InLu3O6 (R-3, no. 148); PBEsol; volume 13.7 Å³ per atom
HfO (P-62m, no. 189), -1% axial strain in the [11-20] direction; HSE06; volume 12.4 Å³ per atom
TeZr3 (I-4, no. 82); r2SCAN; volume 23.0 Å³ per atom
Al2CaTe4 (I422, no. 97); PBEsol; volume 30.2 Å³ per atom
GeO4Ti (I-4m2, no. 119); OFR2; volume 11.1 Å³ per atom
InNi2PdSb (P3m1, no. 156); HISS+SOC; volume 16.1 Å³ per atom
Br4K2Mn (I4/mmm, no. 139); MACE-MPA-0 (machine-learned potential) (remark: not the ground state); volume 34.3 Å³ per atom
C2Hf2TiW3 (P3m1, no. 156), (0001) in-plane biaxial strain of +0.75%; PET-OMat-S (machine-learned potential); volume 15.2 Å³ per atom
Pt6SbTa (P4/mmm, no. 123); MACE-MPA-0 (machine-learned potential); volume 16.7 Å³ per atom
CuZn5O6 (P3m1); MACE-MPA-0 (machine-learned potential); volume 12.3 Å³ per atom
TiMo5Ir2 (P-4m2); r2SCAN; volume 15.4 Å³ per atom
In7N2P5 (I-4m2); PBEsol; volume 22.2 Å³ per atom
chalcopyrite As2SiZn; HSE06; volume 21.6 Å³ per atom
Al2BaO4 (P6322, no. 182), (0001) in-plane biaxial strain of -1.2%; optPBE-vdW; volume 15.0 Å³ per atom; vs experiment: unstrained Al2BaO4 (P6322): volume = 14.82 Å³/atom (diffraction)
FeNi3 (I4/mmm, no. 139); LDA (remark: not the ground state; doubtful); volume 10.2 Å³ per atom; vs experiment: FeNi3 (Pm-3m): volume = 11.14 Å³/atom (diffraction)
GaIr2Sc (Fm-3m, no. 225); r2SCAN; volume 15.1 Å³ per atom
Cs3Se4Ta (I-42m, no. 121); rSCAN; volume 51.6 Å³ per atom
In3Al2As5 (R-3m); MS1; volume 21.0 Å³ per atom
Nb4Ga3 (P6/mmm), +1% uniaxial strain along [1-100]; SG4; volume 16.2 Å³ per atom
Al2Rh5U (I4/mmm, no. 139); PBEsol; volume 14.4 Å³ per atom
ordered SnS1.25Te0.75 (P3m1, no. 156); rev-vdW-DF2; volume 26.1 Å³ per atom
Cl6MoTl (Fm-3m, no. 225); WC; volume 40.7 Å³ per atom
La4PdPt3Si4 (Cc, no. 9); r2SCAN; volume 22.3 Å³ per atom
GeMgO3 (R3, no. 146), (0001) in-plane biaxial strain of -2.4%; HSE06; volume 9.1 Å³ per atom; vs experiment: unstrained GeMgO3 (C2/c): volume = 10.88 Å³/atom (293 K, diffraction)
MgP2O6 (P-31m); rSCAN; volume 8.5 Å³ per atom
C6H4N2O4 (P21/c, no. 14), at 4.5 gigapascals; r2SCAN+D3(BJ); volume 8.6 Å³ per atom; vs experiment: C6H4N2O4 (P21/c) at ambient pressure: volume = 10.42 Å³/atom (diffraction)
CdMgO4Zn2 (R3m, no. 160), -1% axial strain in the [0001] direction; r2SCAN; volume 12.8 Å³ per atom
CS2 (P42/mnm, no. 136); rVV10; volume 25.8 Å³ per atom
Ga6AlPSb6 (Imm2); HSE06; volume 27.6 Å³ per atom
ferruccite (BF4Na), +2.4% axial strain in the [001] direction; LDA; volume 11.2 Å³ per atom; vs experiment: unstrained BF4Na (Cmcm): volume = 12.11 Å³/atom (diffraction)
Co4Cu3Ni5 (Pmm2, no. 25), at 10 gigapascals; r2SCAN; volume 10.4 Å³ per atom
Cd4HgSe2Te3 (R3m, no. 160), at 1 gigapascals; PBEsol; volume 31.2 Å³ per atom